Calculated properties

Formula; Space group; Case; Functional; Remark; Result; expt.
Sc₅CuS₈; F-43m, cubic; -; r2SCAN meta-GGA; -; lattice parameter a 10.58 Å; -
TiMnPtAl; F-43m, cubic; iridium replacing platinum, sublattice concentration 1/8; r2SCAN meta-GGA; -; "lattice parameter a 6.038 Å; mean distance between the dopant and its 8 nearest neighbours 2.571 Å; volume change per atom 1.197 %"; -
BaMnPtO₆ (11-20) surface; P312, trigonal; t_film = 10.2 Å; r2SCAN meta-GGA; -; VBM depth below vacuum 5.97 eV; -
NiSn₂; Fm-3m, cubic; -; DFT-LDA; -; V/N 19.5 Å³/atom; -
YVO₃ (100) surface; Pnma, orthorhombic; t_film = 11.2 Å; HSE06 hybrid DFT; -; computed energy band gap 2.40 eV; bulk YVO3 (orthorhombic distorted perovskite, Pnma): band gap 1.6 eV (single crystal, spectroscopic ellipsometry)
Ta₂Ni₂GeSi (110) surface; Pmc2₁, orthorhombic; t_film = 9.8 Å; rev-vdW-DF2; doubtful: it includes the strain energy of another functional's geometry; surface energy σ 2.74 J m⁻²; -
Na₄MoN₂O₂; P-1, triclinic; chlorine replacing oxygen (4-fold site), sublattice concentration 1/8; PBEsol+DMFT; -; "largest long-lived d-shell local moment in the paramagnetic state 0.793 μB; largest equal-time local magnetic moment of any d shell 1.741 μB"; -
BaIn₂O₄; Fd-3m, cubic; -; MS-B86bl; -; V/N 16.5 Å³/atom; BaIn2O4 (P21/c): volume 14.68 Å³/atom (diffraction)
ZnPS₃; R-3, rhombohedral; two-dimensional (2D) nanosheet, number of layers: 4; rVV10; -; electron affinity χ 4.47 eV; -
Mn₂CoAl; F-43m, cubic; antimony replacing cobalt, sublattice concentration 1/8; r2SCAN meta-GGA; doubtful: the run may have ended in a false, metastable or unconverged electronic or spin state; "lattice parameter a 6.039 Å; mean distance between the dopant and its 8 nearest neighbours 2.793 Å; volume change per atom 6.798 %"; -
AuAsO4; I-4; (100) surface, 15.1 Å film; DFT (PBEsol); -; surface energy σ 0.32 J m⁻²; -
CaCoNi2Ga4; R-3m; (11-20) surface, 6.0 Å film; HSE06 hybrid DFT; -; computed energy band gap 0.00 eV; -